DFT results

KMgPO4 (potassium magnesium phosphate) (Pna21); r2SCAN meta-GGA (remark: without LO-TO splitting); highest phonon wavenumber at q = 0 (without LO–TO splitting) 1140 1/cm
Ag3PS4 (Pmn21); r2SCAN+rVV10; volume per atom 20.9 Å3/atom [expt.: volume = 21.32 Å³/atom (diffraction)]
Cs2MnO2 (Ibam); r2SCAN+U; E_f -1.55 eV per atom
λ-lanthanum borate, temperature: 300; Boltzmann equation in r2SCAN; average κ_L at room temperature (BTE, r2SCAN) 4.18 W/(m·K); minimum over directions of the r2SCAN lattice thermal conductivity (LTC) at room temperature 4.00 W/(m·K); highest-to-lowest directional ratio of lattice thermal conductivity κ_l at room temperature obtained by solving the BTE with r2SCAN force constants 1.08; mean relative phonon linewidth at room temperature (BTE, r2SCAN) 2.20 %; fraction of the phonon thermal conductivity carried by interband tunneling at room temperature (r2SCAN BTE) 7.00 %
HfTiO4 (hafnium titanate) (P21/c); r2SCAN meta-GGA; E_f -3.55 eV per atom [expt.: HfTiO4 (orthorhombic alpha-PbO2 type, disordered, Pbcn): formation enthalpy = -2034 kJ/mol (powder, 298 K, oxide-melt solution calorimetry with tabulated oxide enthalpies)]
Ba4GeAs4 (P-43n); HSE06 hybrid DFT; E_f -1.13 eV per atom
BaMg2Bi2 (Pnma), (012) face; r2SCAN meta-GGA; surface formation energy 0.54 J m-2
Na2GeS3 (P21/c); r2SCAN, without spin-orbit coupling, over all directions; electron effective mass 0.73 m_0
Cs2TlInSb2 (P-1); HSE06 hybrid DFT; computed direct band gap 1.18 eV; computed band gap including spin-orbit coupling 0.92 eV
GeSiO4 (Cmmm); r2SCAN+rVV10; E_f -2.41 eV per atom
Nb3Tc4Ga2 (I4/mmm); r2SCAN meta-GGA; net magnetic moment μ 0.00 μB per atom
Ag2Cr3Hf4Si3O24 (Pnc2); r2SCAN meta-GGA; shear elastic modulus 36 GPa; Young's modulus E 92 GPa
BiNiO4 (I41md), temperature: 300; Boltzmann equation in the hybrid HSE06 (remark: without scattering by spins, k-mesh untested); mean phonon thermal conductivity at room temperature from Boltzmann transport with the HSE06 hybrid functional 10.06 W/(m·K); lattice contribution to the thermal conductivity at room temperature, minimized over direction (Boltzmann equation, HSE06 hybrid functional) 7.16 W/(m·K); highest-to-lowest directional ratio of lattice thermal conductivity κ_l at room temperature obtained by solving the BTE with HSE06 2.22
CoFe2S4 (Imma); r2SCAN meta-GGA; maximum local moment m_max 3.43 μ_B; magnetization 0.04 T; absolute DOS spin polarization at E_F 6 %; E(lowest non-FM order) − E(FM) -156 meV per magnetic atom
Sc2PtB3C3Bi (R3); HSE06 hybrid DFT; computed direct band gap 0.61 eV
Sr7LaBi6Br2 (Fm-3m); r2SCAN+rVV10; minimum principal-axis plasma energy ħω_p,min 2.26 eV; second-largest principal plasma energy ħω_p as a fraction of the largest 1; solar absorptance of a flat surface 67 %; daylight transmittance at a film thickness of 200 nm 4 %; Q_LSP (−ε′/ε″) at 555 nm 0.00; reflectivity R(λ = 555 nm) 19 %